Computed values

TaNbW2S4Se4 (space group P-6m2) by WC => density of electronic states g(E) within roughly 0.4 eV on either side of the Fermi level 0.394 states/eV per atom
Hf3SnO8 (space group P-4m2) by WC => calculated energy gap 2.38 eV
CaB2PtO6 (space group R-3) by PET-OMat-S (machine-learned potential) => modulus of rigidity (Hill average) 47.81 GPa, isotropic Young's modulus in the Voigt–Reuss–Hill (VRH) scheme 126.7 GPa, C11 252.3 GPa, C12 97.37 GPa, C13 83.76 GPa, C33 124.0 GPa
ordered Sc0.75In0.25N (space group Cmmm), [001] axis strained uniaxially by +1% by revPBE => conduction-band effective mass 0.32 mₑ
TiN, biaxially strained by +0.75% in the (001) plane by PBE => volume 9.7 A^3/atom; vs expt.: unstrained TiN (Fm-3m): volume 9.51 Å³/atom (diffraction)
Sc3BN4 (space group Pm) by PBE (remark: doubtful: it includes the strain energy of another functional's geometry) => formation energy from the elements -1.27 eV atom⁻¹
B2NP (space group R3m), biaxially strained by -0.75% in the (0001) plane by GFN1-xTB (tight binding) => E_strain 1.512 meV per atom, ⟨σ∥⟩ (tension positive) -3.651 GPa
Hf2ZrTiO8 (space group P-4m2) by GW (G₀W₀@PBE) => calculated direct gap Eg,dir 4.390 eV
ScNbInC (space group P63mc) by WC => density of electronic states g(E) within roughly 0.2 eV on either side of the Fermi level 0.349 states/eV per atom
Ge2In2O5 (space group P-3m1) by r2SCAN+rVV10 => density 6.323 g/cc, avg. NN distance rNN 2.235 Å, a-axis length 3.330 Å, cell length c 12.44 Å, ⟨dNN⟩ (In site, 3-fold coordination) 2.070 Å
HfSi3O8 (space group C2), at 9 GPa by GLLB-SC => calculated direct gap Eg,dir 7.136 eV
Zn3WN4 (space group Pm) by GLLB-SC => calculated energy gap 0.95 eV; vs expt.: Zn3WN4 (Pmn21): band gap 4.0 eV (powder, diffuse reflectance)
VSnS2Se2 (space group P3m1), biaxially strained by +0.75% in the (0001) plane by PBE+D3(BJ) => volume 21.4 A^3/atom
AuCu3-type YPd3 by PBEsol => volume 16.7 A^3/atom; vs expt.: volume 16.89 Å³/atom (diffraction)
CuPt-ordered InP0.5As0.5, biaxially strained by +1% in the (0001) plane by MACE-MPA-0 (machine-learned potential) (remark: without LO-TO splitting) => highest optical phonon frequency at Γ 287 cm-1
AuGaCl4 (space group C2/m) by PBE+D3(BJ) (remark: doubtful) => conventional unit-cell parameter β 102.8 deg